Simulation summary

[r2SCAN+D3(BJ)] InBiTe2 (R-3m, rhombohedral): energy of formation = -0.29 eV per atom
[DFT (PBEsol)] PTeS2 (P1): hole mass (harmonic mean over directions) = 1.297 m_e
[hybrid DFT (HSE06)] Zn4SSeTe2 (I-4, tetragonal): energy of formation = -0.73 eV per atom
[r2SCAN+rVV10] L12 TiCo3 (Pm-3m) (remark: doubtful): net moment = 0.69 μB per atom
[DFT (PBEsol)] MgZn3Hg2S2Se4 (Cm, monoclinic): energy of formation = -0.62 eV per atom
[DFT (PBEsol)] Rb2HfF4Br2 (C2/m, monoclinic): calculated band gap = 4.94 eV
[PET-OMat-S (machine-learned potential)] TaMoIr4Co2 (Pm, monoclinic), (1+1) SL: bulk modulus = 285 GPa
[GAM] Ti3Mn3O (P-31m, trigonal), (2+2) SL (remark: doubtful: it includes the strain energy of another functional's geometry): energy of formation = -0.35 eV per atom
[PBEsol+DMFT] NbCo4Cu (F-43m): largest lasting moment of a d shell in the paramagnet = 0.442 μB, largest instantaneous moment of a d shell = 1.758 μB, mass enhancement of the quasiparticles = 1.733
[DFT (r2SCAN)] YTaIr2Sb2 (Pmn2_1, orthorhombic): volume = 21.5 Å³ per atom
[DFT (r2SCAN)] USbSe (P4/nmm, tetragonal): energy of formation = -1.22 eV per atom
[DFT (r2SCAN)] L12 TaRh3 (Pm-3m, cubic): lattice constant a = 3.864 Å, density = 14.10 g/cm³, mean distance to the nearest neighbour = 2.732 Å, mean distance from Ta to its 12 nearest neighbours = 2.732 Å [experiment: a = 3.86 Å (diffraction)]
[DFT (r2SCAN)] wurtzite SiC: lattice constant a = 3.074 Å, lattice constant c = 5.047 Å, density = 3.223 g/cm³, mean distance to the nearest neighbour = 1.882 Å, mean distance from Si to its 4 nearest neighbours = 1.886 Å [experiment: a = 3.082, c = 5.039 Å (α, hexagonal), density 3.2 g/cm³ (2H wurtzite, single crystal, X-ray density, X-ray diffraction)]
[DFT (r2SCAN)] YPtSi2 (Cmcm): energy of formation = -1.06 eV per atom
[DFT (PBEsol)] BaSrNi2Zn2Ge4 (C222): volume = 18.8 Å³ per atom
[DFT (PBEsol)] Zr2Fe7 (C2/m, monoclinic): density of states within about 0.4 eV of the Fermi level = 1.065 states/eV per atom, spin polarisation near the Fermi level = -21.50 %, largest spin moment on one atom = 2.129 μB
[DFT (PBEsol)] D03-ordered Fe3Al: density = 7.120 g/cm³, mean distance to the nearest neighbour = 2.451 Å, lattice constant a = 5.661 Å, mean distance from Al to its 8 nearest neighbours = 2.451 Å [experiment: density 6.7 g/cm³, a = 5.78 Å (DO3, given for 25-35 at.% Al)]
[DFT (r2SCAN)] CeZrS4 (P4/mmm), 1 + 1 superlattice: energy of formation = -1.76 eV per atom
[PET-OMat-S (machine-learned potential)] IrCoGe (P4/nmm, tetragonal): volume = 13.6 Å³ per atom
[DFT (r2SCAN)] Cu3AsSe2S2 (P-42m), 2 + 2 superlattice: density = 5.119 g/cm³, mean distance to the nearest neighbour = 2.316 Å, lattice constant a = 5.402 Å, lattice constant c = 10.84 Å, mean distance from S to its 4 nearest neighbours = 2.292 Å, mean distance from Se to its 4 nearest neighbours = 2.396 Å
[DFT (PBEsol)] BaSrCd2Sb4 (P4mm), 3 + 3 superlattice: volume = 29.5 Å³ per atom
[DFT (r2SCAN)] Mo2RhCo (Pmmn): reflectance at 589 nm = 63.13 %, refractive index at 589 nm = 4.684, extinction coefficient at 589 nm = 4.302, refractive index at 193 nm = 1.016, extinction coefficient at 193 nm = 2.764
[mBEEF] NbFeCo4 (F-43m): density of states within about 0.4 eV of the Fermi level = 0.913 states/eV per atom, spin polarisation near the Fermi level = -49.68 %, largest spin moment on one atom = 2.895 μB
[DFT (r2SCAN)] FeNiZn4Cd2 (P4/mmm, tetragonal): density of states within about 0.4 eV of the Fermi level = 0.393 states/eV per atom, spin polarisation near the Fermi level = -24.89 %, largest spin moment on one atom = 2.627 μB